First-principles data

According to r2SCAN, HfZrAu4 in P4/mmm, tetragonal has a site moments (Hf) of -0.09 μB and a site moments (Zr) of 0.22 μB.

At the r2SCAN+U level, K2NiPd2O6 in C2/m, monoclinic shows an electron mass (at 17° from [10−1]) of 1.4 m_e, an electron mass (along b) of 2.1 m_e and an electron mass (at 7° from [101]) of 7.9 m_e.

At the r2SCAN+U level, Tl2BaNp3O12 in C2/m shows an other spins edge below the valence band top of 0.10 eV and an other spins edge above the conduction band bottom of 0.01 eV.

According to r2SCAN+rVV10 shifted to the HSE06 gap, Fr2PdTe2 in Immm, orthorhombic has a theoretical onset above band gap of 0.81 eV, an onset of direct absorption at 10 per μm of 2.18 eV, a direct absorption at 589 nm of 1.7 per μm and an efficiency of an ideal solar cell 0.5 μm thick by direct absorption of 11.5 %.

At the r2SCAN+rVV10 level, KAuI3 in P21/c, monoclinic shows a volume of 38 Å³ per atom. Experiment gives it a volume of 39.01 Å³/atom (diffraction).

According to r2SCAN, La3NpP2N8 in P-3m1 has a hole mass (in the ab plane) of 0.49 m_e.

According to GW (G0W0@r2SCAN), Zn4B6O12S in I-43m, cubic has a theoretical band gap of 7.5 eV.

According to r2SCAN+rVV10, Ba3Ag2Bi4 in C2/m, monoclinic has a reflectance (450 nm) of 48 %, a reflectance (550 nm) of 44 %, a reflectance (633 nm) of 42 % and a reflectance (650 nm) of 41 %.

According to r2SCAN, CsCu3O2 in P-3m1 has a nearest neighbours (Cu–O) of 1.83 Å and a nearest neighbours (Cs–O) of 3.40 Å.

According to r2SCAN, CsScO2 in I-42d, tetragonal has a nearest neighbours (Sc–O) of 1.98 Å and a nearest neighbours (Cs–O) of 3.12 Å.

At the HSE06 level, WMo2Se6 in P-6m2, hexagonal shows a theoretical band gap of 1.5 eV.

At the r2SCAN level, CaAg in Pm-3m, cubic shows a plasma frequency of 6.60 eV, a rms Fermi velocity of 7.31 ×10⁵ m/s and a resistivity times mean free path of 9.24 ×10⁻¹⁶ Ω m².